formula & symmetry & system & theory & remark & result & experiment \\
\hline
rhombohedral Sr2Rh3As (strontium rhodium arsenide) & R-3m & - & DFT (PBE) & - & mean atomic volume 19.3 Å^3/atom & - \\
orthorhombic Na3Y(BO3)2 & P2_12_12_1 & - & PBEsol, quasi-harmonic to first order & - & average linear thermal expansion coefficient at 300 K (PBEsol) 9.0 ×10⁻⁶ K⁻¹; thermodynamic Gruneisen parameter γth from PBEsol at T = 300 K 0.69; PBEsol thermal pressure coefficient at 300 K 1.64 MPa/K; PBEsol linear CTE along a at 300 K 26.6 ×10⁻⁶ K⁻¹; PBEsol linear thermal expansion coefficient along the b axis at 300 K 27.9 ×10⁻⁶ K⁻¹; c-axis coefficient of thermal expansion αc at 300 K calculated with PBEsol -27.4 ×10⁻⁶ K⁻¹ & - \\
rhombohedral NaSnTe2 (sodium tin telluride) & R-3m & - & DFT (PBE) & - & mean atomic volume 31.7 Å^3/atom & - \\
RhBr3 & C2/m & - & r2SCAN+rVV10 & - & density 5.50 g/cc; energy above the lowest-energy combination of other phases -563 meV per atom; cohesive energy 3.13 eV/atom & density 5.56 g/cm³ (monoclinic) \\
rhombohedral TlLaO2 (thallium lanthanum oxide) & R-3m & - & r2SCAN, of the electrons alone, at long wavelengths & - & real part of the refractive index 2.432; birefringence 0.101 & - \\
Pd3Ga2Al3Si & Imm2 & - & r2SCAN meta-GGA & - & enthalpy of formation -0.53 eV/atom & - \\
RaBaPt2 & Amm2 & - & r2SCAN meta-GGA & - & mean atomic volume 30.6 Å^3/atom & - \\
hexagonal ZrTe2 (zirconium telluride) & P6_3mc & - & r2SCAN+D4 & - & enthalpy of formation -1.06 eV/atom & ZrTe2 (P-3m1): formation enthalpy -294.1 kJ/mol (powder, 298.15 K, fluorine combustion calorimetry) \\
Ba2AgF7 & C2/m & - & r2SCAN+rVV10 & - & mean atomic volume 16.1 Å^3/atom & - \\
NaHg2 & P6/mmm & - & r2SCAN meta-GGA & - & mean atomic volume 24.3 Å^3/atom & volume 23.58 Å³/atom (diffraction) \\
Be7NbO9F & C2 & - & r2SCAN meta-GGA & - & enthalpy of formation -2.98 eV/atom & - \\
tetragonal YBi2O4Cl & P4/mmm & - & r2SCAN, of the electrons alone & - & birefringence 0.142; real part of the refractive index 2.266 & - \\
NiAs-type MnSe & - & transition: Néel & r2SCAN fit to orders & - & Weiss temperature θ from a fit to spin-configuration energies -912 K; width of the magnon spectrum from mapping the energies of magnetic orders onto a spin model 66 meV; spin-wave speed c from a spin model fitted to the energies of magnetic orderings 30.5 km/s & MnSe (α, Fm-3m): Curie-Weiss temperature -361 K (magnetic susceptibility) \\
monoclinic SrGa2O4 (strontium gallium oxide) & P2_1 & - & r2SCAN meta-GGA & - & total magnetic moment per atom 0.00 μ_B/atom & - \\
AgAuGa2Te4 & I-4 & - & HSE06 hybrid DFT & - & calculated band gap 0.68 eV & - \\
zinc blende NaCl & - & - & r2SCAN+rVV10 & without LO-TO splitting & highest phonon wavenumber at q = 0 (without LO–TO splitting) 209 cm-1 & NaCl (Fm-3m): highest zone-centre phonon 164 cm⁻¹ (film, far-infrared transmission) \\
tetragonal Th2O2Te3 & P4mm & - & r2SCAN+rVV10 & - & density 8.12 g/cc; energy above the lowest-energy combination of other phases 259 meV per atom; cohesive energy 5.96 eV/atom; total density of states (TDOS) at EF 0.29 per eV per atom & - \\
trigonal NaBiTeO6 & P312 & - & r2SCAN meta-GGA & - & dimensionless Fröhlich parameter α (electrons) 1.78; large electron polaron binding energy 101.6 meV; dimensionless Fröhlich parameter α (holes) 5.49; hole Fröhlich polaron binding energy E_pol 342.0 meV; average LO phonon energy 56 meV; high-frequency relative permittivity used in polaron modelling 3.65 & - \\
BaTl3 & P63/mmc & - & r2SCAN meta-GGA & - & mean atomic volume 33.5 Å^3/atom & - \\
tetragonal LaNiSi (lanthanum nickel silicide) & I4_1md & - & r2SCAN meta-GGA & - & intrinsic resistivity at 300 K 116.4 micro-ohm cm & - \\
rhombohedral Ir3CuB (iridium copper boride) & R3c & - & a learned potential, on a structure that the potential relaxed and DFT didn't & - & volume after relaxation with a machine-learning interatomic potential instead of DFT 12.64 Å^3/atom; MLIP formation energy (MLIP-relaxed structure, no DFT relaxation) 0.270 eV/atom; ML-potential decomposition energy (negative if stable, structure relaxed by the potential and not by DFT) 370 meV per atom & - \\
trigonal LuCuCd2Se4 (lutetium copper cadmium selenide) & P3m1 & temperature: 300, bands: hse06, carriers: electrons, doping: 19 & perturbation theory (r2SCAN) & - & electronic contribution to the dielectric constant as entered in AMSET 7.4 & - \\
tetragonal BaNd2S4 (barium neodymium sulfide) & I-42d & - & r2SCAN meta-GGA & - & r2SCAN Boltzmann-transport lattice thermal conductivity κl along the best-conducting direction at 300 K 1.31 W m⁻¹ K⁻¹; phonon mean free path at 50% cumulative lattice thermal conductivity at 300 K (BTE, r2SCAN) 16.7 nm; Tr(κL)/3 of the isotopically pure material at 300 K (BTE, r2SCAN functional) 1.30 W m⁻¹ K⁻¹; τ_4ph⁻¹/τ_tot⁻¹ for heat-carrying modes (r2SCAN-BTE, T = 300 K) 7 % & - \\
PrPd2In & Fm-3m & - & r2SCAN meta-GGA & - & mean atomic volume 20.8 Å^3/atom & - \\